First-principles data

Calculations on KNa2P (Fm-3m) with LDA yield a V/N of 22 Å3/atom. With r2SCAN+rVV10, we obtain for SnPtS2Se2 (P-3m1) (+2% biaxial strain in the (0001) plane) a V/N of 23 Å3/atom. Calculations on CsAgO2 (C2/c) with HSEsol+SOC yield a V/N of 24 Å3/atom. Calculations on Ga4P2AsSb (I-42m) with PBEsol yield a V/N of 23 Å3/atom. With r²SCAN, we obtain for CuPd (P-6m2) a V/N of 13 Å3/atom. Measurements on CuPd (Pm-3m) find a volume of 13.34 Å³/atom (diffraction). With r²SCAN, we obtain for ZrCu3S4 (P-43m) a V/N of 21 Å3/atom. With HSE06, we obtain for Ti2Ru3Al (P4/mmm) a V/N of 14 Å3/atom. Calculations on LiRh2NiC (P4/mmm) with MACE-MPA-0 (machine-learned potential) yield a V/N of 12 Å3/atom. Calculations on TiCuCoAl (F-43m) with r²SCAN (remark: doubtful: a missing or small moment may come from starting with too little spin, or none) yield a V/N of 13 Å3/atom. Calculations on TaNbPd (P4/nmm) with optB88-vdW yield a V/N of 17 Å3/atom. With PBEsol, we obtain for NbVBr6 (I4/mmm) a V/N of 33 Å3/atom. Calculations on InAgSSe (R-3m) with MACE-MPA-0 (machine-learned potential) yield a V/N of 25 Å3/atom. Calculations on orthorhombic CaGeO3 perovskite (-1.5% biaxial strain in the (100) plane) with r²SCAN yield a V/N of 10 Å3/atom. In the lab, unstrained CaGeO3 (Pnma) shows a volume of 10.32 Å³/atom (diffraction). Calculations on CaH2S2 (P-3m1) with r2SCAN+D3(BJ) yield a V/N of 19 Å3/atom. With LDA, we obtain for HfNb3Zn4 (I4/mmm) a V/N of 15 Å3/atom. Calculations on Ba2Sb (Fm-3m) with TM yield a V/N of 45 Å3/atom.